Li2PbTiO4 (I-4m2) | PBEsol (remark: doubtful: the gap is so narrow that the bands may be inverted) | hole mass (harmonic mean over directions) 0.674 m_e
rutile SnO2 (P42/mnm), -3% uniaxial strain along [001] | PBE | calculated band gap 1.01 eV [experimental value: unstrained SnO2 (rutile, P42/mnm): band gap 3.8 eV (powder, UV-vis-NIR diffuse reflectance)]
perovskite calcium manganese oxide (Pnma, no. 62), FM state | PBE0 | calculated band gap 2.49 eV [experimental value: CaMnO3 (Pnma): optical gap 1.55 eV (at room temperature, from the onset of optical conductivity)]
Cd3SiO (Pm-3m, no. 221) | PBEsol (remark: without LO-TO splitting) | top optical phonon 356 cm⁻¹
lead(II) titanate (PbTiO3) (P4mm, no. 99), ε_biax = +2.4% in the (001) plane | LDA (remark: without LO-TO splitting) | top optical phonon 588 cm⁻¹ [experimental value: unstrained PbTiO3 (tetragonal, P4mm): highest zone-centre phonon 794 cm⁻¹ (single crystal, A1(LO3) mode, Raman)]
Al4Te2SeS, sheet | HSE06@PBE (remark: doubtful) | electron affinity 3.44 eV
SbGaAs2 (Cm, no. 8) | PBEsol | mean distance from the Sb site to its 4 nearest neighbours 2.829 Å
calcium lead titanium oxide CaPbTi2O6 (I-42m, no. 121) | PBEsol | calculated smallest direct gap 1.847 eV
PbSiS4 (I-4) | GLLB-SC | mean electron mass 0.70 electron masses
wurtzite SiGe (P63mc), -1.5% uniaxial strain along [1-100] | PET-MAD-S 1.6 (machine-learned potential) (remark: without LO-TO splitting) | top optical phonon 416 cm⁻¹ [experimental value: Si0.5Ge0.5 (diamond-type random alloy, Fd-3m): highest zone-centre phonon 490 cm⁻¹ (film, 300 K, Raman scattering)]
HfSSe (P3m1, no. 156), ε_biax = +1.5% in the (0001) plane | LDA | volume 22.6 Å³ per atom
Si7C (P-43m, no. 215) | Tersoff (force field) | volume 17.0 Å³ per atom